Calculated properties

Formula & Space group & Case & Method & Remark & Result & expt. \\
\hline
EuC₂ & I4/mmm & biaxially strained by +2% in the (001) plane & PBEsol & - & cell length a 3.885 angstrom; cell length c 6.416 angstrom; calculated density 6.034 g cm⁻³; average nearest-neighbor distance ⟨dNN⟩ 1.708 angstrom; shortest Eu–neighbor distance in the first coordination shell 2.570 angstrom; longest Eu bond length in the first coordination shell 2.821 angstrom & - \\
In₃Ga₂AlAs₆ & Pmm2 & - & r2SCAN+D3(BJ)-ATM & - & mean atomic volume 25.2 Å3/atom & - \\
ordered Na₀.₅Li₀.₅CuS & Imm2 & - & HSE06 & - & mean bond length at the Li site for 12-fold coordination 2.930 angstrom & - \\
ordered SrCaSi₀.₅Ge₀.₅O₄ & C2 & - & HISS & - & mean atomic volume 14.3 Å3/atom & - \\
ordered Ba₀.₂₅Ca₀.₂₅Sr₀.₅Au₂ & C2/m & - & HSE06 & doubtful: the cell and its end members may not have kept one structure & enthalpy of mixing ΔH_mix from the Immm end members BaSrAu₄ and CaSrAu₄ 10.02 meV/atom & - \\
LaNbO4 & I41/a & -3% uniaxial strain along [001] & r2SCAN & - & calculated direct band gap 4.684 eV & unstrained LaNbO4 (monoclinic fergusonite, C2/c): band gap 4.35 eV (powder, UV-vis diffuse reflectance) \\
Sc₂IrCu & Fm3̄m & - & r2SCAN & - & calculated bandgap 0.00 eV & - \\
SrZn₂GeP & I4mm & - & BEEF-vdW & - & electronic density of states near the Fermi level (within about 0.2 eV) 0.198 states/eV per atom & - \\
ZrPtSi & Pnma & - & PBEsol & - & calculated density 10.83 g cm⁻³; average nearest-neighbor distance ⟨dNN⟩ 2.564 angstrom; cell length a 6.578 angstrom; cell parameter along the b axis 3.889 angstrom; cell length c 7.536 angstrom; mean bond length between the Zr site and its 15 nearest neighbours 3.041 angstrom & a = 6.597, b = 3.902, c = 7.539 Å (quoted from experiment, on the paper's own axes) \\
CaMg2La & Fm-3m & - & LDA & - & mean atomic volume 28.8 Å3/atom & - \\
ZrSi3C4 & Amm2 & - & r2SCAN & - & directional harmonic mean hole mass ⟨1/mh*⟩⁻¹ 1.263 m_e & - \\
HfMn₂Pt₉ & P3̄m1 & - & PET-OMat-S (machine-learned potential) & without LO-TO splitting & top zone-centre optical mode 215 cm⁻¹ & - \\
AgRuGa & Pmmm & - & LDA (VWN) & doubtful & average electron speed at the Fermi level 5.127 10⁵ m/s & - \\
InAlN2 & P3m1 & +1% uniaxial strain along [0001] & LAK & - & directional harmonic mean hole mass ⟨1/mh*⟩⁻¹ 0.547 m_e; E_strain 1.173 meV/atom; uniaxial stress (tension positive) 3.101 GPa & - \\
solid hydrogen peroxide (HO) & - & biaxially strained by +1.6% in the (110) plane & TASK & - & calculated direct band gap 6.486 eV & - \\
Fe₃PtNi₂ & P3m1 & - & EAM (force field) & - & bulk elastic modulus 150 GPa & - \\